DFT results

Formula  Space group  System  Functional  Remark  Result  expt.
ZrAu3  Pmmn  +1.5% equibiaxial strain in (010)  hybrid DFT (HSE06)  -  average DOS within approximately ±0.2 eV of the Fermi level 0.402 states/eV per atom; E_strain 5.081 meV atom⁻¹; average in-plane stress (tensile positive) 3.019 GPa  -
AgPtB  P-3m1  -2% uniaxial strain along [11-20]  PET-OMAD-S (machine-learned potential)  -  atomic volume 13 Å³/atom  -
HfSnMgN  Cmcm  using the HfSnZnN cell parameters  DFT (LDA)  -  average DOS within approximately ±0.2 eV of the Fermi level 0.350 states/eV per atom  -
S8O  Pca21  under an applied pressure of 4 GPa  rev-vdW-DF2  -  atomic volume 19 Å³/atom  S8O (Pca21) at ambient pressure: volume = 23.66 Å³/atom (diffraction)
LiBiSi2O6  R3  -  DFT (PBEsol)  -  electron band mass 0.32 m_e  -
L10-ordered MnGa  -  +3% axial strain in the [110] direction  DFT (r2SCAN)  not the ground state  total magnetic moment per atom 0.0 μB per atom  -
Cu3VS4  I-42m  -  mBJ  -  computed bandgap 0.2 eV  Cu3VS4 (P-43m): band gap = 1.55 eV (powder, optical spectroscopy)
Y3PdNiCuSi3  P-6  -  DFT (PBEsol)  without LO-TO splitting  highest optical phonon frequency at Γ 292 1/cm  -